Simulation summary

GaRe₂Se₅ in P-1, No. 2; r2SCAN+rVV10; volume 22.3 Å^3/atom
platinum disulfide (PtS₂) in P6₃mc, No. 186; r2SCAN+rVV10; volume 19.3 Å^3/atom; vs lab value: PtS2 (P-3m1): volume = 18.26 Å³/atom (diffraction)
HfMoC₂ in R-3m, No. 166; DFT-r2SCAN; volume 11.3 Å^3/atom
Na2SnGeI3Br3 in R3; r2SCAN+rVV10; volume 35.4 Å^3/atom
Ra₃GaN₃ in Cmcm, No. 63; DFT-r2SCAN; volume 23.7 Å^3/atom
BaSrW2O2N4 in Pc; r2SCANh; volume 13.7 Å^3/atom
Se in P2/c; DFT-r2SCAN; volume 30.6 Å^3/atom; vs lab value: Se (P21/c): volume = 30.13 Å³/atom (diffraction)
CF4 in I-43m; r2SCAN+rVV10; volume 13.2 Å^3/atom; vs lab value: CF4 (C2/c): volume = 13.32 Å³/atom (diffraction)
Na₂ZrS₃ in C2/m, No. 12; B3LYP; volume 21.8 Å^3/atom
half-Heusler yttrium palladium bismuthide; DFT-r2SCAN; volume 24.9 Å^3/atom
BiMg2InTe2 in P3m1; r2SCAN+rVV10; volume 35.0 Å^3/atom
CaLa₃Rh₈ in R3m, No. 160; DFT-r2SCAN; volume 18.4 Å^3/atom
CaLa(O₂)₂F in Pnma, No. 62; DFT-r2SCAN; volume 13.2 Å^3/atom
Y2BiGaO5 in P-6m2; DFT-r2SCAN; volume 15.0 Å^3/atom
Ca₃SbO in Pm-3m, No. 221; DFT-r2SCAN; volume 21.9 Å^3/atom
K₇Pd₆Se₁₂I in R3m, No. 160; DFT-r2SCAN; volume 28.2 Å^3/atom
Ti₂InB₂ in P-6m2, No. 187; DFT-r2SCAN; volume 12.9 Å^3/atom
Rb2KAg9Au6 in P6/mmm; DFT-r2SCAN; volume 22.2 Å^3/atom
Ca₂Mo₂C₃ in C2/m, No. 12; DFT-PBEsol; volume 15.2 Å^3/atom
InAlTe₂ICl in P3m1, No. 156; r2SCAN+rVV10; volume 35.3 Å^3/atom
Pb₃Sb₄O₉ in R3, No. 146; DFT-r2SCAN; volume 23.9 Å^3/atom
Tl3VSe4 in Pnma; DFT-r2SCAN; volume 31.4 Å^3/atom
Co₇Si₆O₁₂Cl₁₄ in P-3, No. 147; r2SCAN+U+rVV10; volume 17.9 Å^3/atom
WOsAl in I4mm, No. 107; DFT-r2SCAN; volume 14.4 Å^3/atom
ZrTcGe in P4/nmm; DFT-r2SCAN; volume 17.4 Å^3/atom
BaAl₄SnTe₈ in C2, No. 5; PBE0; volume 34.0 Å^3/atom
Cd₂Sn₂As₃P in C2, No. 5; r2SCAN+rVV10; volume 27.2 Å^3/atom
MgZn₃Sb₈O₁₆ in C222, No. 21; r2SCAN+rVV10; volume 15.2 Å^3/atom
KNbS₂ in P2₁/m, No. 11; r2SCAN+rVV10; volume 20.3 Å^3/atom; vs lab value: KNbS2 (P63/mmc): volume = 19.65 Å³/atom (diffraction)
YMoB₄ in Pbam, No. 55; r2SCAN+rVV10; volume 10.5 Å^3/atom; vs lab value: volume = 10.51 Å³/atom (diffraction)
ZrPtGe in Pnma, No. 62; DFT-r2SCAN; volume 17.1 Å^3/atom; vs lab value: volume = 16.91 Å³/atom (295 K, diffraction)
KInBi in P4/nmm, No. 129; r2SCAN+rVV10; volume 37.4 Å^3/atom